Calculations on monoclinic Hg3Ba2O4I2 (C2/m) with DFT (LDA) yield a magnetic moment of 0.00 μB per atom.
With DFT-PBE, we obtain for La6OsI10 (P-1) an atomic volume of 45.3 Å³/atom. Measurements on La6OsI10 (P-1) find a volume of 41.38 Å³/atom (293 K, diffraction).